cubic tungsten trioxide (WO3) [#221], +2.4% uniaxial strain along [111] / DFT-PBE / lowest ω_opt(Γ) (< 0 if imaginary): -320.7 cm^-1
tetragonal Ba2GdRu4Ge16 [#139] / PBE+U / maximum atom-resolved spin moment: 6.930 μB
Mg2Zn3O5 [R3m] / DFT-PBEsol / E_f: -1.96 eV atom⁻¹
monoclinic Sn2Ge2SeSTe2 [#6], +3% biaxial strain in the (001) plane / rev-vdW-DF2 / length of lattice vector a: 4.936 Å / b-axis length: 4.211 Å / c-axis length: 10.94 Å / density: 5.471 g/cm³ / nearest-neighbor distance averaged over all atoms: 2.719 Å / min. Sn–1NN distance: 2.647 Å
Na2CO3 [C2/m], -1.5% biaxial strain in the (001) plane / DFT-PBEsol / me*: 0.62 m₀
rhombohedral NaSbTe2 [#166] / DFT-PBEsol / aggregate shear-wave velocity VS: 1.808 km/s / elastic Debye temperature θD: 190.7 K
orthorhombic W2MoO9 [#65], -1.2% uniaxial strain along [010] / DFT-PBEsol / length of lattice vector a: 7.428 Å / b-axis length: 12.64 Å / c-axis length: 3.805 Å / density: 5.647 g/cm³ / nearest-neighbor distance averaged over all atoms: 1.896 Å / min. W–1NN distance: 1.894 Å
tetragonal ordered Hf0.5Zr0.5O2 [#115] / DFT-PBEsol / volume per atom: 11.0 Å³/atom
tetragonal KTl2AsO4 [#121] / DFT (r2SCAN) / E_f: -1.36 eV atom⁻¹
zinc-blende CdTe [F-43m], +1% biaxial strain in the (110) plane / TPSS / volume per atom: 36.5 Å³/atom [observed: unstrained CdTe (F-43m): volume = 34.01 Å³/atom (diffraction)]
tetragonal ScGaAl2N4 [#111], +1.5% shear strain between [001] and [100] / PBE0 / calculated Eg (direct): 5.424 eV
CuIn5Se8 [F-43m] / TPSS / calculated band-gap energy: 0.00 eV [observed: CuIn5Se8 (phase not stated): optical gap = 1.32 eV (ordered vacancy compound)]